At the MS2 level, a Se dopant on a N site (SeN) in TaNbCN in P3m1 (with 25% selenium) (remark: doubtful: the average over energy may be far from the value at the Fermi level itself, and can even change the other way) shows a density of states N(E) averaged over approximately EF ± 0.4 eV of 0.449 states/eV per atom.
According to vdW-DF-cx, carbon(110) in Fd3̄m (H-capped slab of thickness 13.8 Å) has a valence band maximum below the vacuum level of 3.1 eV.
At the r²SCAN level, ordered Ba₀.₇₅Sr₀.₂₅ in Fm3̄m shows an average volume per atom of 63 Å^3/atom.
At the PBE+D3(BJ) level, ordered MoS₁.₂₅Se₀.₇₅ in P3m1 shows a unit cell dimension a of 3.195 angstrom and a c-axis lattice parameter of 24.63 angstrom.
At the HSE level, an atomically thin sheet of r-boron nitride (2-layer stack) shows a theoretical Eg of 5.7 eV. In the lab, BN (R3m) shows an optical gap of 6.15 eV (film, 1 layer, 4 K, deep-UV reflectance contrast).
At the GGA-PBE level, a Cl dopant on a N site (ClN) in Ti₄C₃N in R3̄m (1-in-4 replacement) shows a ΔE_sub of 3.3 eV.
At the r2SCAN+D3(BJ) level, a neutral S vacancy (site 3 of 7) in Sn4S7Se in P1 (24-atom cell) shows an average outward displacement of the defect's nearest neighbors of 0.014 angstrom and a largest displacement of a host atom of 0.662 angstrom.
According to GGA-PBE, neutral P on the As site (PAs) in In₃P₂As in P3m1 (supercell size: 24 atoms, reference: pure elements) has an E_form of -0.1 eV.